First-principles data

1. Ta2Mo5 (space group C2/m): GGA-PBEsol volume 15.9 Å³/atom
2. ScP (space group P63/mmc), started as NiAs type: r²SCAN volume 19.5 Å³/atom [experimental value: ScP (Fm-3m): volume = 18.74 Å³/atom (diffraction)]
3. SnWS2Se2 (space group P-3m1): rev-vdW-DF2 volume 21.7 Å³/atom
4. CoPd2PtTe6 (space group R-3), at 1 GPa: SOGGA volume 21.7 Å³/atom
5. C12H11Cl3CoN6 (space group P-1): r2SCAN+rVV10 volume 11.5 Å³/atom [experimental value: volume = 11.87 Å³/atom (100 K, diffraction)]
6. HfFeMg4 (space group F-43m): SevenNet-l3i5 (machine-learned potential) (remark: not the ground state) volume 20.2 Å³/atom
7. V5Ir (space group Cmmm), at 4 GPa: GGA-PBEsol volume 12.8 Å³/atom
8. SrTaNO2 (space group P4mm): WC volume 13.3 Å³/atom
9. Zr4C2TeSe (space group P-6m2): r2SCAN+rVV10 volume 17.3 Å³/atom
10. chalcopyrite ZnSiP2, -1.6% biaxial strain in the (110) plane: r²SCAN volume 18.5 Å³/atom
11. Sr2La2CuW2O12 (space group R-3m): PET-OMat-S (machine-learned potential) volume 13.1 Å³/atom
12. Nb3Pd (space group Pm-3n): GGA-PBEsol volume 16.9 Å³/atom